Compound  Symmetry  System  experiment  Functional  Remark  Highest zone-center phonon [cm⁻¹]
HgZn₃S₃Te  R3m  +1.6% uniaxial deformation along [11̄00]  -  DFT-PBEsol  without LO-TO splitting  320
HfSi₂C₃  Imm2  -  -  DFT-HSE06  without LO-TO splitting  813
SrCaO2  I41/amd  -  -  r2SCAN+D3(BJ)-ATM  without LO-TO splitting  361
Rh₄Pt  I4/m  -  -  MACE-MPA-0 (machine-learned potential)  without LO-TO splitting  191
NiCuPb₂  P3̄m1  -  -  PET-OMat-S (machine-learned potential)  without LO-TO splitting  209
Pb₄Mg₃Se₂Te₅  R3m  -  -  PET-MAD-S 1.6+D3(BJ) (machine-learned potential)  without LO-TO splitting  274
LaYSbN₂  I4mm  -  -  DFT-PBEsol  without LO-TO splitting  476
InAl₃Sb₂P₂  P3m1  +1.5% uniaxial deformation along [11̄00]  -  DFT-HSE06  without LO-TO splitting  440
La₂ZnCu₃  Pmm2  -  -  PET-OMat-S (machine-learned potential)  without LO-TO splitting  181
rock salt titanium carbide  Fm3̄m  +1.5% uniaxial deformation along [001]  -  DFT-PBEsol  without LO-TO splitting  545
MgHgZn₂Te₄  P3m1  ε_biax = -2% in the (0001) plane  -  DFT-HSE06  without LO-TO splitting  281
HgAt₂  P4₂/nmc  -  -  optB86b-vdW  without LO-TO splitting  114
HfSn₂  Cmcm  (001) biaxial strain, ε∥ = -2.25%, ε⊥ = 0  -  DFT-PBEsol  without LO-TO splitting  191
TaAlW₂  Fm3̄m  -  -  PET-OMAD-S (machine-learned potential)  without LO-TO splitting  311
Cs2PdSe2  Immm  on the lattice of Cs2PdS2  -  DFT-PBEsol  without LO-TO splitting  260
PtNiGe₂Si₂  R3̄m  -  -  DFT-PBEsol  without LO-TO splitting  300
barium disilicide  P4₃32  +1.5% uniaxial deformation along [001]  BaSi2 (orthorhombic, Pnma): highest zone-centre phonon 486 cm⁻¹ (film, Raman microscopy)  PBEsol+D3  without LO-TO splitting  376
HfSn₂O₆  P3̄1m  +2.4% strain along the [0001] axis, no transverse cell relaxation  -  DFT-HSE06  without LO-TO splitting  710
Zr2Bi  I4/mmm  on the lattice of Ti2Bi  -  PET-MAD-S 1.6 (machine-learned potential)  without LO-TO splitting  270
Ba₂LuPO₆  Fm3̄m  (001) biaxial strain, ε∥ = +1.6%, ε⊥ = 0  -  DFT-PBEsol  without LO-TO splitting  718
MgHg2SSe2  P3m1  -  -  DFT-r2SCAN  without LO-TO splitting  236
ordered In₀.₅Al₀.₅Bi  R3m  in the unit cell of InAlSb₂  -  PET-MAD-S 1.6 (machine-learned potential)  without LO-TO splitting  326
ordered Ta₀.₅Nb₀.₅P  Pmm2  -  -  PET-MAD-S 1.6 (machine-learned potential)  without LO-TO splitting  372
t-zirconia  -  +3% shear, axes [100] and [001]  unstrained ZrO2 (tetragonal, P42/nmc): highest zone-centre phonon 648 cm⁻¹ (powder, Raman spectroscopy)  DFT-PBEsol  without LO-TO splitting  642
CoPtAl₂  Pmc2₁  -  -  DFT-PBEsol  without LO-TO splitting  377
TiCuZnAl  F4̄3m  -  -  DFT-HSE06  without LO-TO splitting  267
epsilon-InSe  P-6m2  +1% uniaxial strain along [11-20]  unstrained InSe (P-6m2): highest zone-centre phonon 226 cm⁻¹ (Raman scattering)  DFT (LDA)  without LO-TO splitting  230
L12 ZrPt₃  -  ε_biax = +1.5% in the (001) plane  -  EAM (force field)  without LO-TO splitting  181
Ag₂CdZrS₄  I4̄2m  ε_biax = -1% in the (100) plane  -  DFT-PBEsol  without LO-TO splitting  358
chalcopyrite cadmium tin arsenide  -  ε_biax = +0.8% in the (110) plane  -  DFT-PBEsol  without LO-TO splitting  219
HgMgSe2  Pmc21  +1.2% biaxial strain in the (001) plane  -  PET-OMAD-S+D3(BJ) (machine-learned potential)  without LO-TO splitting  289
PtCu  Pm3̄m  -  -  HISS  without LO-TO splitting  218